DFT results

compound  symmetry  case  method  average volume per atom [Å³/atom]  measured
orthorhombic Ge₂N₂O  Imm2  uniaxial strain ∥ [010]: -3%  PET-MAD-S 1.6 (machine-learned potential)  14  unstrained Ge2N2O (Cmc21): volume 13.68 Å³/atom (diffraction)